PET-OMat-S (machine-learned potential) gives layered perovskite Sr2VO4 (+1.5% biaxial strain in the (110) plane) a V/N of 14.1 Å³/atom. In experiments on unstrained Sr2VO4 (I4/mmm), the volume is 13.22 Å³/atom (diffraction). revTPSS gives Ti8Si5Ge3 (space group Cm) (at 4 GPa) a V/N of 14.6 Å³/atom.